Calculated properties

Calculations on MgSnN2 (R-3m) with r²SCAN yield a directionally averaged hole effective mass (harmonic mean) of 0.941 mₑ, a GH of 130.7 GPa, an aggregate Young's modulus Y (VRH) of 314.7 GPa, a c11 of 412.1 GPa and a c12 of 96.79 GPa.

Calculations on hexagonal HgO (-0.75% biaxial strain in the (10-10) plane) with r²SCAN+D4 (remark: doubtful) yield a directionally averaged hole effective mass (harmonic mean) of 1.725 mₑ.

With HSE06+D3(BJ), we obtain for UO2Cl2 (R-3m, rhombohedral) (remark: doubtful) a directionally averaged hole effective mass (harmonic mean) of 2.679 mₑ.

With LMBJ, we obtain for KLiCdO2 (C2/m) (remark: doubtful) a directionally averaged hole effective mass (harmonic mean) of 2.634 mₑ.

Calculations on C18H12IN3O3 (P-1, triclinic) with DFT-LDA yield a directionally averaged hole effective mass (harmonic mean) of 4.388 mₑ.

With DFT-LDA, we obtain for α-PbO (P4/nmm) (+2% uniaxial strain along [100]) a directionally averaged hole effective mass (harmonic mean) of 1.710 mₑ, an E_strain of 0.232 meV per atom and an applied uniaxial stress (σ > 0 for tension) of 0.205 GPa.

With r²SCAN, we obtain for Lu3CuO6 (P-1, triclinic) (remark: doubtful) a directionally averaged hole effective mass (harmonic mean) of 1.306 mₑ.

Calculations on LiSbF6 (Fm-3m) with r²SCAN (remark: doubtful) yield a directionally averaged hole effective mass (harmonic mean) of 2.996 mₑ.

With r²SCAN+D3(BJ), we obtain for SiH8 (I-4m2, tetragonal) (remark: doubtful) a directionally averaged hole effective mass (harmonic mean) of 3.254 mₑ.

With DFT-LDA, we obtain for C6H10ClNPbS2 (P-1, triclinic) a directionally averaged hole effective mass (harmonic mean) of 2.804 mₑ.

With rVV10, we obtain for Te4As3PS2 (Cm, monoclinic) a directionally averaged hole effective mass (harmonic mean) of 0.253 mₑ.

Calculations on SnHg3S4 (P-43m) (-1% biaxial strain in the (001) plane) with DFT-LDA (remark: doubtful: the gap is so narrow that the bands may be inverted) yield a directionally averaged hole effective mass (harmonic mean) of 0.943 mₑ.

With r²SCAN+D3(BJ), we obtain for ZrSn3SSe7 (P3m1, trigonal) a directionally averaged hole effective mass (harmonic mean) of 0.313 mₑ.

Calculations on Cd6MgZnS6Se2 (Fmm2, orthorhombic) (+1.2% biaxial strain in the (010) plane) with AK13 yield a directionally averaged hole effective mass (harmonic mean) of 0.674 mₑ.

With HSE06+D3(BJ), we obtain for C6N6O3 (P2_1, monoclinic) (+2.25% biaxial strain in the (001) plane, other dimensions held) (remark: doubtful) a directionally averaged hole effective mass (harmonic mean) of 6.291 mₑ.

Calculations on RbBiS2 (R3m) with WC (remark: doubtful) yield a directionally averaged hole effective mass (harmonic mean) of 1.888 mₑ.

Calculations on Ag2HgSiS2Se2 (Fmm2, orthorhombic) with r²SCAN yield a directionally averaged hole effective mass (harmonic mean) of 0.682 mₑ.

Calculations on Na2Sn2O5 (C2/m, monoclinic) with DFT-LDA (remark: doubtful) yield a directionally averaged hole effective mass (harmonic mean) of 3.076 mₑ.

Calculations on monoclinic AlNbO4 (C2/m) with r²SCAN (remark: doubtful) yield a directionally averaged hole effective mass (harmonic mean) of 2.930 mₑ.

Calculations on HgTl2PbBr4 (C2/m, monoclinic) (-1.5% biaxial strain in the (100) plane) with r²SCAN yield a directionally averaged hole effective mass (harmonic mean) of 0.507 mₑ, an E_strain of 1.156 meV per atom and an average of the two in-plane principal stresses (tension taken as positive) of -0.353 GPa.

Measurements on unstrained MoS2 (2H, P63/mmc) find a hole mass of 0.8 m_e (in the basal plane, 20 K, ARPES). Calculations on 3R-MoS2 (R3m, rhombohedral) (+2.25% shear strain between [11-20] and [0001]) with r²SCAN+D3(BJ) yield a directionally averaged hole effective mass (harmonic mean) of 0.708 mₑ, an E_strain of 0.497 meV per atom and a τ of 0.397 GPa.

With mTASK, we obtain for TiGeSi2O8 (Pm, monoclinic) a directionally averaged hole effective mass (harmonic mean) of 1.505 mₑ.

Calculations on ScInN2 (P3m1) (-3.6% uniaxial strain along [0001]) with GGA-PBEsol yield a directionally averaged hole effective mass (harmonic mean) of 0.352 mₑ.

Calculations on Ge2N2O (Cmc2_1, orthorhombic) with mBJ (remark: doubtful) yield a directionally averaged hole effective mass (harmonic mean) of 1.769 mₑ.

With r²SCAN+rVV10, we obtain for C6H18Si2Te (C2/c, monoclinic) a directionally averaged hole effective mass (harmonic mean) of 3.141 mₑ.

With TM, we obtain for RuAsTe (P2_1, monoclinic) a directionally averaged hole effective mass (harmonic mean) of 0.808 mₑ.

Calculations on BaPbHf2O6 (Pmm2, orthorhombic) (+2.25% shear strain between [001] and [010]) with r²SCAN (remark: doubtful) yield a directionally averaged hole effective mass (harmonic mean) of 1.609 mₑ.

With GGA-PBEsol, we obtain for monoclinic Ba2BiTaO6 (+3% biaxial strain in the (010) plane, other dimensions held) (remark: doubtful) a directionally averaged hole effective mass (harmonic mean) of 0.450 mₑ.

With DFT-LDA, we obtain for Pb2CdS2Se (C2/m) (remark: doubtful: the gap is so narrow that the bands may be inverted) a directionally averaged hole effective mass (harmonic mean) of 0.202 mₑ.

With SCAN, we obtain for CsKPdSe2 (Imm2) a directionally averaged hole effective mass (harmonic mean) of 1.075 mₑ.

With GGA-PBEsol, we obtain for Ca2SrUO6 (R-3, rhombohedral) (remark: doubtful) a directionally averaged hole effective mass (harmonic mean) of 2.175 mₑ.

Calculations on delafossite CuScO2 (R-3m, rhombohedral) with r²SCAN+D3(BJ) (remark: doubtful) yield a directionally averaged hole effective mass (harmonic mean) of 0.952 mₑ.